Ca$_{2}$TiSiO$_{6}$ [P4/mmm], P4/mmm-type order, 67% pairs of dissimilar atoms by DFT (PBE) => density 3.977 g/cm³, mean distance to the nearest neighbour 1.982 Å
ordered Mg$_{0.5}$Zn$_{0.5}$GeO$_{3}$ [R3], using the MgZnSn$_{2}$O$_{6}$ cell parameters by HSE06 hybrid DFT => calculated smallest direct gap 3.617 eV
CdMnS$_{2}$ [Cm] by vdW-DF-cx => hole mass (harmonic mean over directions) 0.308 m_e, largest spin moment on one atom 4.437 μB
ordered Sn$_{0.5}$Si$_{0.5}$O$_{2}$ [Pmn2$_{1}$], (001)-plane biaxial strain: +1%, cell clamped out of plane by rigid-ion Morse (force field) => energy relative to the unstrained cell 3.403 meV/atom, mean in-plane stress, positive in tension 5.244 GPa
chromium mononitride [I4/mmm] by HSE03 => largest spin moment on one atom 2.712 μB [lab value: CrN (NaCl type): ordered moment 2.4 μB (for Cr, low temperature, neutron diffraction)]
MoSSe [P$\bar{6}$m2] by PBE+D3(BJ) => volume 18.4 Å³ per atom
LaBiAl$_{2}$O$_{6}$ [R3] by DFT (PBE) => calculated smallest direct gap 3.322 eV
ordered ScIn$_{0.5}$Al$_{0.5}$O$_{3}$ [R3] by r2SCAN meta-GGA => bulk modulus 197 GPa
Cu3Au-type Ni$_{3}$Mn by r2SCAN meta-GGA => volume 11.2 Å³ per atom [lab value: volume 11.60 Å³/atom (diffraction)]
ordered MgGe$_{0.5}$Si$_{0.5}$N$_{2}$ [Pc] by PBE+D3 => volume 11.5 Å³ per atom
Pb2CGe [P3m1] by revPBE => density of states within about 0.4 eV of the Fermi level 0.356 states/eV per atom
PbCaHf$_{2}$O$_{6}$ [P4/mmm] by DFT-LDA => volume 13.4 Å³ per atom
Cu$_{2}$ZrP$_{2}$ [P$\bar{3}$m1] by DFT (PBEsol) => volume 15.1 Å³ per atom
Co$_{3}$Pt$_{2}$Cu$_{3}$ [P4mm], (001) in-plane biaxial strain of -2% by DFT (PBEsol) => strain normal to the (001) plane 2.521 %
scheelite SrWO4 [I41/a], +3.6% uniaxial strain along [001] by GW (G0W0@PBE) => calculated band gap 6.58 eV
La$_{2}$PtAlPb$_{2}$ [Imm2] by DFT (PBE) => lowest optical phonon at the zone centre (negative if imaginary) -62.45 cm⁻¹
rock salt titanium mononitride by DFT (PBE) => volume 9.6 Å³ per atom [lab value: volume 9.51 Å³/atom (diffraction)]
Ir$_{3}$Pb$_{2}$Se$_{2}$ [R$\bar{3}$m] by DFT (PBE) => volume 21.4 Å³ per atom
BaCdF4 [R-3m] by DFT (PBEsol) => mean electron mass 0.52 electron masses
potassium hexafluoroplatinate(IV) [P$\bar{3}$m1] by GW (G0W0@PBE) => calculated band gap 6.54 eV
IrCu$_{3}$ [R$\bar{3}$m] by DFT (PBEsol) (remark: doubtful: it includes the strain energy of another functional's geometry) => energy of formation 0.09 eV per atom
Ge3Si [P-4m2], +4.5% shear strain between [100] and [001] by vdW-DF => energy relative to the unstrained cell 8.474 meV/atom, shear stress 2.430 GPa
WNbO$_{4}$ [Cmmm] by PET-OMat-S (machine-learned potential) (remark: doubtful: it relaxed to a cell whose proportions differ from the given one's by over 8%; without LO-TO splitting) => top optical phonon 679 cm⁻¹
calcite-type nickel(II) carbonate, non-spin-polarized by DFT (PBE) => volume 9.1 Å³ per atom [lab value: NiCO3 (R-3c): volume 8.98 Å³/atom (diffraction)]